Computed values

alpha-Co<sub>2</sub>Si, In<sub>Si</sub> defect, on 1 of 8 sublattice sites
functional: PBE
lattice constant a: 4.935 Å
lattice constant b: 3.766 Å
lattice constant c: 7.135 Å
mean distance from the doped site to its 10 nearest neighbours: 2.552 Å
change in volume per atom: 4.050 %

ordered Si<sub>0.5</sub>Ge<sub>0.5</sub> (P-6m2), Fe<sub>Si</sub> defect, on 1 of 18 sublattice sites
functional: PBE
lattice constant a: 3.953 Å
lattice constant c: 6.509 Å
mean distance from the doped site to its 4 nearest neighbours: 2.344 Å
change in volume per atom: -0.226 %

TiNbRu<sub>2</sub> (Fm-3m)
functional: PBEsol
lattice constant a: 6.188 Å
density: 9.614 g/cm³
mean distance to the nearest neighbour: 2.679 Å
shortest distance between two atoms: 2.679 Å

ordered Sn<sub>0.125</sub>Si<sub>0.375</sub>Ge<sub>0.5</sub> (P1), C<sub>Ge</sub> defect (site 1 of 4), on 1 of 16 sublattice sites
functional: r2SCAN
lattice constant a: 3.958 Å
lattice constant b: 6.850 Å
lattice constant c: 6.882 Å
mean distance from the doped site to its 4 nearest neighbours: 2.032 Å
change in volume per atom: -4.190 %

ordered Sn<sub>0.25</sub>Si<sub>0.75</sub>C (P-43m), P<sub>Sn</sub> defect, on 1 of 4 sublattice sites
functional: PBEsol
lattice constant a: 4.473 Å
mean distance from the doped site to its 4 nearest neighbours: 1.824 Å
change in volume per atom: -3.290 %

YScInN3 (I4mm), O substituting for N (next to 4 In, 1 Sc and 1 Y), 6.67% O
functional: PBEsol
lattice constant a: 3.330 Å
lattice constant c: 13.82 Å
mean distance from the doped site to its 6 nearest neighbours: 2.386 Å
change in volume per atom: -0.079 %

ordered Mg<sub>0.25</sub>Zn<sub>0.75</sub>O (P3m1)
functional: PBEsol
lattice constant a: 3.248 Å
lattice constant c: 10.35 Å
density: 4.995 g/cm³
mean distance to the nearest neighbour: 1.971 Å
shortest distance between two atoms: 1.960 Å

NaLi<sub>2</sub>H<sub>3</sub> (P-3m1)
functional: PBEsol
lattice constant a: 3.035 Å
lattice constant c: 7.446 Å

cinnabar-type CdTe, Sb<sub>Te</sub> defect, on 1 of 12 sublattice sites
functional: PBEsol
lattice constant a: 4.550 Å
lattice constant c: 10.12 Å
mean distance from the doped site to its 4 nearest neighbours: 2.751 Å
change in volume per atom: -0.244 %

WMoAl10 (P312), Zn substituting for Al (site 2 of 5), 1 in 30
functional: r2SCAN
lattice constant a: 4.870 Å
lattice constant c: 8.811 Å
mean distance from the doped site to its 12 nearest neighbours: 2.773 Å
change in volume per atom: -0.026 %

FeTeS (Pmn2<sub>1</sub>), Bi<sub>Te</sub> defect, Bi doping level: 25%
functional: PBE
lattice constant a: 3.610 Å
lattice constant b: 4.968 Å
lattice constant c: 5.893 Å
mean distance from the doped site to its 4 nearest neighbours: 2.622 Å
change in volume per atom: 1.368 %

WGe<sub>2</sub> (Immm), +0.8% biaxial strain in the (100) plane
functional: PBE
lattice constant a: 3.326 Å
lattice constant b: 3.370 Å
lattice constant c: 8.357 Å

ordered MgS<sub>0.5</sub>Se<sub>0.25</sub>Te<sub>0.25</sub> (Imma), Br<sub>S</sub> defect (site 1 of 2), on 1 of 8 sublattice sites
functional: PBEsol
lattice constant a: 7.773 Å
lattice constant b: 10.94 Å
lattice constant c: 7.763 Å
mean distance from the doped site to its 6 nearest neighbours: 2.949 Å
change in volume per atom: 2.342 %

Na3SbO3 (I-43m)
functional: PBEsol
lattice constant a: 9.485 Å

ordered Cd<sub>0.5</sub>Zn<sub>0.5</sub>S<sub>0.5</sub>Se<sub>0.5</sub> (Pmc2<sub>1</sub>)
functional: PBEsol
lattice constant a: 3.994 Å
lattice constant b: 7.043 Å
lattice constant c: 6.668 Å

trigonal Te (P3121), Se substituting for Te, 1 in 27
functional: PBE+D3(BJ)
lattice constant a: 4.347 Å
lattice constant c: 5.939 Å
mean distance from the doped site to its 2 nearest neighbours: 2.688 Å
change in volume per atom: -1.261 %

AlInGa₄As₆ (Cm, no. 8), Sn_As (site 3 of 4), 1 in every 18 substituted
functional: PBEsol
lattice constant a: 7.075 Å
lattice constant b: 12.15 Å
lattice constant c: 7.087 Å
mean distance from the doped site to its 4 nearest neighbours: 2.605 Å
change in volume per atom: 1.437 %

TiTa2Co9 (P3m1)
functional: PBEsol
lattice constant a: 4.636 Å
lattice constant c: 7.536 Å

PbSnI<sub>4</sub> (R-3m), Bi<sub>Sn</sub> defect, on 1 of 4 sublattice sites
functional: PBE+D3(BJ)
lattice constant a: 4.573 Å
lattice constant c: 41.31 Å
mean distance from the doped site to its 6 nearest neighbours: 3.186 Å
change in volume per atom: 1.081 %

K<sub>2</sub>PtC<sub>2</sub> (P-3m1), B<sub>C</sub> defect, B doping level: 16.7%
functional: r2SCAN
lattice constant a: 5.199 Å
lattice constant c: 5.239 Å
mean distance from the doped site to its nearest neighbour: 1.410 Å
change in volume per atom: 3.251 %

NbWS<sub>4</sub>, freestanding sheet
functional: PBEsol
lattice constant a: 3.233 Å
lattice constant b: 5.614 Å
height between the outermost atoms: 3.126 Å

BeCdSeTe (P3m1), Sb<sub>Se</sub> defect, Sb doping level: 11.1%
functional: r2SCAN
lattice constant a: 4.145 Å
lattice constant c: 6.967 Å
mean distance from the doped site to its nearest neighbour: 2.377 Å
change in volume per atom: 1.039 %

Heusler VMn<sub>2</sub>Al
functional: PBEsol
remark: doubtful
lattice constant a: 5.742 Å
experimental value: a = 5.875 Å (L21)

Zn2SiGeAs4 (I-4), In substituting for Si, 1 in 4
functional: r2SCAN
lattice constant a: 5.645 Å
lattice constant c: 11.26 Å
mean distance from the doped site to its 4 nearest neighbours: 2.589 Å
change in volume per atom: 1.944 %

CoCuAl<sub>3</sub> (P3m1), Ni<sub>Cu</sub> defect, on 1 of 6 sublattice sites
functional: PBEsol
lattice constant a: 4.025 Å
lattice constant c: 4.903 Å
mean distance from the doped site to its 11 nearest neighbours: 2.539 Å
change in volume per atom: -0.539 %

ordered HgS<sub>0.5</sub>Te<sub>0.5</sub> (R3m)
functional: r2SCAN
lattice constant a: 4.428 Å
lattice constant c: 21.75 Å
density: 7.567 g/cm³
mean distance to the nearest neighbour: 2.638 Å
shortest distance between two atoms: 2.547 Å

β-Ag<sub>2</sub>Te (P2<sub>1</sub>/c)
functional: r2SCAN
lattice constant a: 7.988 Å
lattice constant b: 4.501 Å
lattice constant c: 9.053 Å
β of the conventional cell: 121.8 °
experimental value: a = 8.162, b = 4.467, c = 8.973 Å (monoclinic beta phase, P21/c setting, on the paper's own axes)

MoPt2-type VPt2 (Immm)
functional: PBEsol
lattice constant a: 2.708 Å
lattice constant b: 3.776 Å
lattice constant c: 8.293 Å
density: 17.28 g/cm³
mean distance to the nearest neighbour: 2.670 Å
shortest distance between two atoms: 2.666 Å
experimental value: a = 2.724, b = 8.302 Å (X-ray powder diffraction, on the paper's own axes)

ordered NaCl<sub>0.2</sub>Br<sub>0.8</sub> (I4/mmm)
functional: PBE
lattice constant a: 4.232 Å
lattice constant c: 29.87 Å
density: 2.918 g/cm³
mean distance to the nearest neighbour: 2.938 Å
shortest distance between two atoms: 2.868 Å

SrBiSbO6 (P312)
functional: PBEsol
lattice constant a: 5.439 Å
lattice constant c: 5.351 Å
density: 6.231 g/cm³
mean distance to the nearest neighbour: 2.080 Å
shortest distance between two atoms: 2.009 Å

ordered GaSe<sub>0.875</sub>S<sub>0.125</sub> (P1)
functional: PBE+D3(BJ)
lattice constant a: 3.754 Å
lattice constant b: 6.493 Å
lattice constant c: 16.24 Å

BiSb<sub>3</sub>SeTe<sub>5</sub> (Cm)
functional: PBE+D3(BJ)
lattice constant a: 7.382 Å
lattice constant b: 4.262 Å
lattice constant c: 19.88 Å